Simulation summary

According to r²SCAN+U, Cs2Co2O5 [I213] has a cell volume per atom of 20 Å³ per atom.

At the r²SCAN+rVV10 level, Fe2ZnP2 (iron zinc phosphide) [P-4m2, #115] shows a largest local moment of 2.51 μB, a magnetic polarization J of 0.00 T and a magnitude of the spin polarisation of the Fermi-level density of states of 0.0 %.

According to r2SCAN meta-GGA, MgZrS2 (magnesium zirconium sulfide) [P3m1, #156] has an E_f of -1.7 eV/atom.

At the r2SCAN meta-GGA level, Eu2HIF2 [P3m1] shows a net spin moment of 2.3 Bohr magnetons per atom.

According to r²SCAN+U, Ba3CaMn3O9 [P-6m2] has a calculated band gap E_g of 1.6 eV.

According to HSE06 hybrid DFT, Ag2PdCl6 (silver palladium chloride) [P312, #149] has a calculated direct band gap of 1.03 eV.

At the DFT (PBE) level, ScNbPt2Sn2 [I-42d] shows an E_f of -0.8 eV/atom.

At the PET-MAD, by classical dynamics at 300 K level, LuPaRh2 intermetallic [P21/c, #14] (temperature: 1200) shows a coefficient of linear thermal expansion (CLTE) at 300 K from MD simulations using a universal machine-learning potential of 11.0 ppm/K.

At the HSE06 hybrid DFT level, Zn2(BO3)Br [R-3c, #167] shows a calculated band gap E_g of 4.8 eV.

At the r²SCAN+rVV10 level, Ba2Au intermetallic [Fm-3m, #225] shows a ρ_calc of 6.47 g/cm3 and an E_coh of 3.25 eV/atom.

According to r2SCAN meta-GGA, NaBO2 [R-3c] (metal: Na) has a reduction potential vs. Na of 0.39 V, a Q_red (first step, Na uptake) of 233 mAh/g, an oxidative stability limit versus sodium of 3.02 V and a specific capacity for sodium removal in the first oxidation step of 204 mAh/g.

According to r2SCAN meta-GGA, NaRhPtZn3 [P6/mmm] has a shear elastic modulus of 38 GPa and an elastic modulus of 101 GPa.

At the DD-r²SCANH with spin-orbit coupling level, CdInAlTe4 [I-4] shows a DD-r2SCANH minimum direct gap minus fundamental gap of 0.00 eV.

According to DFT (PBE), LaCuS2 (lanthanum copper sulfide) [Pnma, #62] has a ρ_calc of 4.69 g/cm3, a formation energy ΔE_cp relative to the most competing phases of 51 meV/atom and an E_coh of 4.89 eV/atom. Experimentally, LaCuS2 (monoclinic, P21/c) has a density of 5.3 g/cm³ (single crystal, X-ray density).

According to r2SCAN meta-GGA, KRh2P2 (potassium rhodium phosphide) [I4/mmm, #139] has a ρ_calc of 5.11 g/cm3, a formation energy ΔE_cp relative to the most competing phases of -99 meV/atom and a DOS at E_F of 0.27 per eV per atom.

At the r²SCAN+U level, Fe2(AsO4)Cl [I41/a] shows a calculated direct band gap of 2.13 eV.

According to r2SCAN meta-GGA, LaGdPd6 intermetallic [Fm-3m, #225] has a cell volume per atom of 18 Å³ per atom.

At the GW (G0W0 from r²SCAN) level, RbAuCl2 [I4/mcm] (start: r²SCAN) shows a calculated band gap E_g of 5.1 eV.

At the r2SCAN meta-GGA level, VMnSb (vanadium manganese antimonide) [P-62m, #189] shows a largest local moment of 3.80 μB, a magnetic polarization J of 0.20 T, a magnitude of the spin polarisation of the Fermi-level density of states of 94 % and an E(lowest non-FM order) − E(FM) of -182 meV per magnetic atom.

According to r²SCAN+rVV10, Zr2Br5Cl [Amm2, #38] has an E_f of -1.7 eV/atom.

According to DFT (PBE), LiB4N4 [P-6m2, #187] has a cell volume per atom of 9 Å³ per atom.

At the r2SCAN meta-GGA level, Hg3Te2Cl2 [I213] shows a cell volume per atom of 30 Å³ per atom. Experimentally, Hg3Te2Cl2 (I213) has a volume of 29.01 Å³/atom (diffraction).

At the r2SCAN meta-GGA level, ScF3 [I-4] shows a ρ_calc of 4.16 g/cm3 and an E_coh of 5.77 eV/atom. When ScF3 (Pm-3m) is measured, the cohesive energy is 5.86 eV per atom (heats of formation). When ScF3 (rhombohedral) is measured, the density is 2.5 g/cm³.

At the r²SCAN+rVV10 level, Pd3As5Br21 [P-1, #2] shows a ρ_calc of 4.32 g/cm3 and an E_coh of 2.49 eV/atom.

At the r2SCAN meta-GGA level, Ba2AuAlSi2 [P-6m2] shows a cell volume per atom of 28 Å³ per atom.

According to r²SCAN+rVV10, BaGaSn intermetallic [P3m1, #156] has a net spin moment of 0.0 Bohr magnetons per atom.

At the r2SCAN meta-GGA level, Ti4Ni9Pd3 intermetallic [Amm2, #38] shows a cell volume per atom of 12 Å³ per atom.

At the r²SCAN+U level, Tl2MnCrCl6 (thallium manganese chromium chloride) [P21/c, #14] shows a ρ_calc of 4.77 g/cm3 and a formation energy ΔE_cp relative to the most competing phases of 18 meV/atom.

According to r2SCAN meta-GGA, Cs2LuAgC6 (cesium lutetium silver carbide) [Imm2, #44] has a calculated band gap E_g of 3.4 eV.

According to HSE06 hybrid DFT, TlAlSi2O6 [I4/mcm, #140] has a calculated direct band gap of 5.15 eV.

According to vdW-DF-cx, cubic calcium zirconate has an E_f of -3.3 eV/atom. Experiment gives CaZrO3 (perovskite, Pnma) a formation enthalpy of -1766.9 kJ/mol (298.15 K).

At the r2SCAN meta-GGA level, U4BeSi3 (uranium beryllium silicide) [Pm, #6] shows a largest local moment of 1.18 μB, a magnetic polarization J of 0.00 T and a magnitude of the spin polarisation of the Fermi-level density of states of 0.0 %.